According to hybrid DFT (HSE06), CrAlO₂Cl₂ (Pmm2, #25) (-1.5% uniaxial strain along [010]) has a largest local magnetic moment (spin contribution) of 2.926 μB. At the DFT (PBE) level, HfZrTiN₃ (Imm2, #44) (+1.6% biaxial strain in the (001) plane) shows a lattice constant a of 3.217 angstrom, a lattice parameter b of 4.552 angstrom, a lattice constant c of 9.398 angstrom, a mass density of 8.678 g/cm³, a mean distance to the closest neighbouring atom of 2.222 angstrom and a minimum first-shell coordination distance d_min of Ti of 2.211 angstrom. According to DFT (PBEsol), BaCaAu₂Si₂ (Pmm2, #25) (-4.5% uniaxial strain along [001]) (remark: doubtful) has a strain energy of 14.48 meV/atom. Experimentally, InAs (F-43m) has a volume of 27.79 Å³/atom (diffraction). According to DFT (PBEsol), rocksalt indium monoarsenide has a volume of 22.6 Å³/atom. Experiment gives GaP (F-43m) a shear modulus of 56.5 GPa, a Young's modulus of 140 GPa, a Poisson's ratio of 0.31 (single crystal), a Knoop hardness of 964 kgf/mm², or 9.45 GPa (zincblende) and a longitudinal speed of sound of 6.32 km/s (298 K). According to PET-MAD-S 1.6 (machine-learned potential), GaP (gallium monophosphide) has an isotropic shear modulus μ (Hill approximation) of 49.71 GPa, a polycrystalline Young's modulus (Hill) of 123.0 GPa, an E − EWZ of -7.94 meV/atom, a ν_VRH of 0.237, an empirically estimated Vickers hardness of 7.506 GPa and a longitudinal wave velocity of the polycrystalline aggregate of 5.909 km s⁻¹. According to MACE-MPA-0 (machine-learned potential), La₂TiNbO₇ (Ama2, #40) has a lowest Γ-point phonon frequency excluding acoustic modes (imaginary reported as negative) of 61.87 1/cm. According to DFT (PBE), SnAl₂HfO₆ (P4/mmm, #123) has a volume of 10.3 Å³/atom. At the DFT (PBEsol) level, HfSiCSn (P3m1, #156) shows a volume of 18.9 Å³/atom. At the PET-OMat-S (machine-learned potential) level, CrFePt2P2 (P-62m) shows a formation energy per atom of -0.27 eV atom⁻¹. According to DFT (PBEsol), Fe2Ru3Ni3 (Pmmm) (-2.4% uniaxial strain along [010]) has a density of states within about 0.2 eV of the Fermi energy of 1.086 states/eV per atom, a spin polarisation near the Fermi level of 1.58 %, a largest local magnetic moment (spin contribution) of 2.354 μB, a strain energy of 4.880 meV/atom and an axial stress under uniaxial loading (tensile positive) of -5.531 GPa. According to DFT-LDA, Zr₃GeO₈ (I-42m, #121) (+1.6% biaxial strain in the (001) plane) has a strain energy of 8.592 meV/atom and an average in-plane normal stress (+ tensile, − compressive) of 8.041 GPa. At the WC level, Cs₅RbI₆ (P2/m, #10) shows a lowest Γ-point phonon frequency excluding acoustic modes (imaginary reported as negative) of 32.08 1/cm. At the DFT (PBE) level, ordered Ge₀.₈Si₀.₂ (C2/m, #12) (remark: doubtful: the gap is so narrow that the bands may be inverted) shows an effective mass of electrons of 0.02 m_e. According to DFT-LDA, MgHfH₃ (Cmcm, #63) (remark: doubtful: it includes the strain energy of another functional's geometry) has a formation energy per atom of -0.34 eV atom⁻¹. At the DFT (PBE) level, Nb₂CoAlS₂ (Pm, #6) (-0.5% uniaxial strain along [100]) shows a lattice constant a of 5.002 angstrom, a lattice parameter b of 3.353 angstrom, a lattice constant c of 5.918 angstrom, a mass density of 6.075 g/cm³, a mean distance to the closest neighbouring atom of 2.347 angstrom and a minimum first-shell coordination distance d_min of Nb of 2.453 angstrom. At the LAK level, MgSiPAs (R3m, #160) shows a density of states within about 0.2 eV of the Fermi energy of 0.159 states/eV per atom and a mean Fermi speed of 2.654 10⁵ m/s. At the DFT (r2SCAN) level, zincblende beryllium monosulfide (-3% uniaxial strain along [001]) shows a volume of 14.2 Å³/atom. At the DFT (PBE) level, ordered In₀.₅Ga₀.₅Sb (P3m1, #156) shows a lowest Γ-point phonon frequency excluding acoustic modes (imaginary reported as negative) of 32.94 1/cm. According to DFT (PBE), Mo₂BC (molybdenum boron carbide) (I-4m2, #119) (+2% biaxial strain in the (001) plane) has a density of states within about 0.2 eV of the Fermi energy of 0.476 states/eV per atom. According to GFN1-xTB (tight binding), a sheet of WS2 (-2% biaxial strain in its plane) has a lowest Γ-point phonon frequency excluding acoustic modes (imaginary reported as negative) of 314.4 1/cm. According to PBE+D3(BJ), VMoSe₃S (P3m1, #156) (at 3 GPa) has a D(EF) of 0.280 states/eV per atom, a spin polarisation near the Fermi level of -21.99 % and a largest local magnetic moment (spin contribution) of 0.682 μB. According to PET-OMat-S (machine-learned potential), ScIn3B3 (R3m) (+3% biaxial strain in the (0001) plane) has a strain energy of 16.79 meV/atom and an average in-plane normal stress (+ tensile, − compressive) of 3.475 GPa. At the HSE06@PBE level, a free-standing 2D crystal of In₄TeSe₂S (remark: doubtful) shows an electron affinity (EA) of 4.02 eV. According to vdW-DF-C09, ordered Zr₀.₂₅Ti₀.₇₅O₂ (Cm, #8) (-3% biaxial strain in the (010) plane) has an orientationally averaged effective hole mass (harmonic average) of 2.401 m_e.